CuFeSe₂ (copper iron diselenide) (space group P-42m) / r²SCAN / largest atomic moment: 3.38 μB / magnetisation: 0.00 T / lead of parallel spins over the best other order: -418 meV per magnetic atom
CdAg₂SiO₄ (space group I-4) / r²SCANh / formation energy: -1.48 eV/atom
Al₅Bi₃O₁₂ (space group Ia-3d), platinum atom occupying a bismuth lattice site / r²SCAN, against HSE06's band edges / defect's donor level, below the conduction-band bottom: 3.53 eV / defect's acceptor level, above the valence-band top: 1.05 eV / defect's deepest level, from the nearer band edge: 1.41 eV
MnMgF₆ (space group R-3) / r²SCAN+U / mean linear thermal expansion at 300 K in the full quasi-harmonic approximation by r2SCAN+U: 26.8 10⁻⁶/K / share of the positive part of the expansion at 300 K that modes with a negative Grüneisen parameter cancel, by r2SCAN+U: 0.00 % / lowest thermal expansion in any direction at 300 K by r2SCAN+U: 2.8 10⁻⁶/K / highest thermal expansion in any direction at 300 K by r2SCAN+U: 34.8 10⁻⁶/K
Ca2SeCl2 (space group P-3m1) / PBEsol ΔSCF, scaled to measurement / estimated energy of Ce³⁺'s lowest 4f-5d absorption: 3.37 eV
In₂Ni₂La (space group C2/m) / r²SCAN / volume: 20.6 Å³/atom
SnTi₃O₈ (space group P2) / r²SCANh / volume: 10.5 Å³/atom
VTi₁₅Bi₁₆O₅₆ (space group P-1) / r²SCAN (remark: the magnetic order is undecided) / largest atomic moment: 0.80 μB / magnetisation: 0.01 T